First-principles data

TcNbPbKO6 (space group P4/nmm, no. 129)
functional: r²SCAN+rVV10
density: 7.01 g cm⁻³
decomposition energy ΔEd (compound minus competing phases): -8 meV per atom
cohesive energy: 5.66 eV/atom

VP2O7 (space group Fdd2, no. 43)
functional: constrained RPA (on PBEsol's bands without spin)
ion-to-ion electron-transfer cost over the orbitals' spread due to hopping: 17.33
U/W (cRPA, frontier d bands): 13.55
on-site Coulomb repulsion U in the frontier d bands from constrained RPA: 4.8 eV

MnMgPr2O6 (space group R-3, no. 148)
functional: r²SCAN+U
remark: 4f moments left out
largest atomic magnetic moment: 2.57 Bohr magnetons
spontaneous magnetization: 0.00 T
FM stabilisation energy against the most favourable competing order: -4 meV per magnetic atom

Nb4O9I2 (space group Imm2, no. 44)
functional: HSE
computed minimum vertical gap between the valence and conduction bands: 1.91 eV

barium metaniobate (BaNb2O6) (space group P4/mmm, no. 123)
functional: r²SCAN
density: 5.45 g cm⁻³
decomposition energy ΔEd (compound minus competing phases): 68 meV per atom
cohesive energy: 6.60 eV/atom
expt.: BaNb2O6 (phase not stated): density 5.44 g/cm³

V4Li3N8 (space group P-4, no. 81)
functional: r²SCAN
computed band gap: 0.0 eV

CsLiMgI4 (space group I-4)
functional: r²SCAN
ΔHf: -1.4 eV/atom

quadruple perovskite CaCu3Mn4O12 (space group Im-3)
functional: r²SCAN
density: 5.76 g cm⁻³
cohesive energy: 4.85 eV/atom

Mn4Na3O8 (space group C2/m, no. 12)
functional: r²SCAN
net magnetic moment μ: 0.0 Bohr magnetons per atom

PbRh2Li4As (space group I-42d, no. 122)
functional: GGA-PBE
atomic volume: 15 Å^3/atom

Ca2PN3 (space group Cmce, no. 64)
functional: the Wannier-Mott model (on r²SCAN's masses and permittivity)
remark: by the Wannier-Mott model
computed binding energy of the exciton associated with the optical gap: 0.20 eV

U2KSe6 (space group Immm, no. 71)
functional: r²SCAN+rVV10
atomic volume: 27 Å^3/atom
expt.: volume 27.17 Å³/atom (153 K, diffraction)

BiMn2Sr2As3 (space group Pm, no. 6)
functional: r²SCAN
net magnetic moment μ: 0.0 Bohr magnetons per atom

Bi2RbF7 (space group R-3m, no. 166)
functional: r²SCAN
ΔHf: -2.7 eV/atom

ScYSe2 (space group R-3m, no. 166), no spin
functional: r²SCAN
bulk modulus B: 86 GPa

SnSrTl2Te4 (space group I-42m, no. 121)
functional: HSE
atomic volume: 36 Å^3/atom